Calculations on rhombohedral Zn$_2$Al$_2$O$_5$ (R3m) (temperature: 300) with Boltzmann equation in the hybrid HSE06 yield a HSE06-BTE ⟨κ$_l$⟩ at 300 K of 15.40 W/(m K), a HSE06-BTE phonon thermal conductivity at 300 K, minimised over all directions of 11.19 W/(m K), a κ$_{ph}$ anisotropy ratio (max/min, 300 K, HSE06-BTE) of 1.57, a mean relative phonon linewidth at 300 K (BTE, HSE06) of 2.08 % and a relative coherence contribution to the lattice thermal conductivity at 300 K (BTE, HSE06) of 2.92 %.
Calculations on ilmenite-type MgGeO$_3$ (R$\bar{3}$) (temperature: 300) with Boltzmann equation in the hybrid HSE06 yield a HSE06-BTE ⟨κ$_l$⟩ at 300 K of 16.26 W/(m K), a HSE06 lattice thermal conductivity along the least conductive direction at 300 K of 13.7 W/(m K), a κ$_{ph}$ anisotropy ratio (max/min, 300 K, HSE06-BTE) of 1.29, a mean relative phonon linewidth at 300 K (BTE, HSE06) of 1.21 % and a relative coherence contribution to the lattice thermal conductivity at 300 K (BTE, HSE06) of 2.35 %.
As measured, ZnSnP2 (I-42d) has a thermal conductivity of 4.2 W/(m K) (polycrystal, 300 K, flash thermal diffusivity). Calculations on chalcopyrite ZnSnP2 (I-42d) (temperature: 300) with Boltzmann equation in the hybrid HSE06 yield a HSE06-BTE ⟨κ$_l$⟩ at 300 K of 37.56 W/(m K), a HSE06-BTE phonon thermal conductivity at 300 K, minimised over all directions of 36.91 W/(m K), a κ$_{ph}$ anisotropy ratio (max/min, 300 K, HSE06-BTE) of 1.05, a mean relative phonon linewidth at 300 K (BTE, HSE06) of 0.36 % and a relative coherence contribution to the lattice thermal conductivity at 300 K (BTE, HSE06) of 0.53 %.
Calculations on Ca5VO6 (C2/m) (temperature: 300) with Boltzmann equation in the hybrid HSE06 (remark: without scattering by spins) yield a HSE06-BTE ⟨κ$_l$⟩ at 300 K of 14.71 W/(m K), a HSE06 lattice thermal conductivity along the least conductive direction at 300 K of 13.03 W/(m K) and a lattice thermal conductivity anisotropy κ$_{max}$/κ$_{min}$ at 300 K (HSE06) of 1.37.